{"compound": "Zn2As2O7", "space_group": "C2/m", "method": "AFQMC on cohesion (against r2SCAN)", "AFQMC correction to E_coh [eV atom⁻¹]": 0.03}
{"compound": "cryolite-type Na3AlH6", "method": "the RPA on a reaction (on r2SCAN's orbitals)", "energy cost of H2 loss within the random-phase approximation (RPA) [eV per molecule]": 0.64}
{"compound": "rhombohedral Ag2 O6 Te1 Zr1", "space_group": "R3, #146", "method": "HSE06 hybrid DFT", "calculated energy gap [eV]": 2.4}
{"compound": "Ca3(PO4)2", "space_group": "R-3m", "measured": "density = 3.469 g/cm³ (γ (tuite structure), synthetic, X-ray density); Ca3(PO4)2 (phase not stated): cohesive energy = 7278 kJ/mol (298 K, standard enthalpy of atomisation)", "method": "r2SCAN meta-GGA", "theoretical density [g/cm3]": 3.48, "decomposition energy (negative if stable) [meV per atom]": 15, "crystal binding energy relative to isolated atoms [eV atom⁻¹]": 5.87}
{"compound": "rhombohedral Ag6 Cr1 F12", "space_group": "R-3, #148", "method": "r2SCAN meta-GGA", "remark": "the magnetic order is undecided", "max. atomic moment [μB]": 2.16, "μ_0M_s [T]": 0.00, "magnitude of the spin polarisation of the Fermi-level density of states [%]": 100}
{"compound": "FeCo4Al", "space_group": "C2/m", "method": "the RPA on the volume (on r2SCAN's orbitals)", "equilibrium volume V_0 within the random phase approximation (RPA) [Å^3/atom]": 11.64}
{"compound": "rhombohedral Bi2 Fe1 Ga1 O6", "space_group": "R3, #146", "method": "HSE06 hybrid DFT", "calculated energy gap [eV]": 3.5}
{"compound": "orthorhombic Na2 O4 U1", "space_group": "Pccn, #56", "measured": "volume = 14.49 Å³/atom (diffraction)", "method": "r2SCAN meta-GGA", "V/N [Å^3/atom]": 15}
{"compound": "orthorhombic Al1 Cr1 Nb1", "space_group": "Amm2, #38", "method": "r2SCAN meta-GGA", "V/N [Å^3/atom]": 15}
{"compound": "FeTi2O5", "space_group": "Cmcm", "method": "r2SCAN+U", "E_f [eV atom⁻¹]": -2.9}
{"compound": "tetragonal Cs2 Hg1 Si1 Te4", "space_group": "I-42m, #121", "method": "GW (G0W0@r2SCAN)", "calculated energy gap [eV]": 2.2}
{"compound": "tetragonal Al2 C1 S1", "space_group": "I-42d, #122", "method": "r2SCAN+rVV10", "theoretical density [g/cm3]": 2.69, "decomposition energy (negative if stable) [meV per atom]": -24, "crystal binding energy relative to isolated atoms [eV atom⁻¹]": 5.29}
{"compound": "monoclinic CuC2N2H10Cl4", "space_group": "P21/c, #14", "method": "r2SCAN+rVV10", "E_f [eV atom⁻¹]": -0.6}
{"compound": "cubic F6 Ga1 K2 Li1", "space_group": "Fm-3m, #225", "method": "HSE06 hybrid DFT", "calculated energy gap [eV]": 9.0}
{"compound": "orthorhombic Ge2 S1 Sc3", "space_group": "Immm, #71", "system": "reaction: uptake_S", "method": "the RPA on a reaction (on r2SCAN's orbitals, with some energies from r2SCAN)", "remark": "from its rivals", "energy released on reaction with solid S (RPA) [eV per S atom]": 2.70}
{"compound": "orthorhombic Ag1 Cd2 In1 S4", "space_group": "Pmn21, #31", "method": "r2SCAN+rVV10", "bulk modulus [GPa]": 62}
{"compound": "monoclinic CoC6O2N6H8", "space_group": "C2/m, #12", "method": "the RPA on the spins' coupling (on r2SCAN+U's orbitals)", "remark": "too small to rank the orders", "RPA energy difference ΔE = E(AFM) − E(FM) [meV per magnetic atom]": 0.0}
{"compound": "orthorhombic K2 O3 Sn1", "space_group": "Pnma, #62", "method": "r2SCAN meta-GGA", "O2 release energy [eV per molecule]": 5.80, "mass of O2 liberated in step 1 per unit mass of starting material [%]": 6.5}
{"compound": "hexagonal Al1 Cu1 Ho1", "space_group": "P-62m, #189", "method": "r2SCAN meta-GGA", "bulk modulus [GPa]": 92}
{"compound": "LaAgZnAs2", "space_group": "P21/m", "method": "r2SCAN meta-GGA", "E_f [eV atom⁻¹]": -0.8}
{"compound": "Ag2Ga2Se3S", "space_group": "C2", "method": "r2SCAN meta-GGA", "magnetization M [μB per atom]": 0.0}
{"compound": "CuZn2AlSe4", "space_group": "Pmn21", "method": "r2SCAN meta-GGA", "modulus of rigidity [GPa]": 30, "Young's modulus [GPa]": 79}
{"compound": "Ti2VO4", "space_group": "Fdd2", "system": "transition: Curie", "method": "HSE06 fit to orders", "T_C^MFA (HSE06 total-energy mapping) [K]": 822, "Curie-Weiss temperature from HSE06 energy mapping [K]": -783, "spin-wave bandwidth (HSE06, total-energy mapping) [meV]": 322, "magnon stiffness by total-energy mapping with HSE06 [meV Å²]": 1132}
{"compound": "vacancy-ordered double perovskite Cs2WCl6", "method": "r2SCAN meta-GGA", "tensile strain at maximum stress [%]": 30, "[100] ideal tensile strength [GPa]": 2.05}
{"compound": "monoclinic Mn1 Ni1 Si2", "space_group": "P21/m, #11", "method": "r2SCAN meta-GGA", "V/N [Å^3/atom]": 12}
{"compound": "orthorhombic Hf1 O5 Y2(011) slab", "space_group": "Cmcm, #63", "method": "r2SCAN meta-GGA", "surface energy [J/m²]": 1.1}
{"compound": "tetragonal SrMoO4", "method": "G0W0@r2SCAN, before the exciton", "one-shot GW bandgap before subtracting the exciton binding energy [eV]": 6.22}
{"compound": "tetragonal Pt8 V1(211) slab", "space_group": "I4/mmm, #139", "method": "r2SCAN meta-GGA", "surface energy [J/m²]": 2.1}
{"compound": "BiAsTeSe2", "space_group": "R3m", "method": "HSEsol", "E_f [eV atom⁻¹]": -0.2}
{"compound": "monoclinic Au7 Pd5", "space_group": "C2/m, #12", "method": "r2SCAN meta-GGA", "E_f [eV atom⁻¹]": -0.1}
{"compound": "cubic Li1 Ni2 O4", "space_group": "P4332, #212", "method": "r2SCAN+U", "calculated energy gap [eV]": 0.9}
{"compound": "hexagonal Ca4 H14 Mg3", "space_group": "P-62m, #189", "method": "r2SCAN meta-GGA", "theoretical density [g/cm3]": 1.80, "decomposition energy (negative if stable) [meV per atom]": 1, "crystal binding energy relative to isolated atoms [eV atom⁻¹]": 2.70}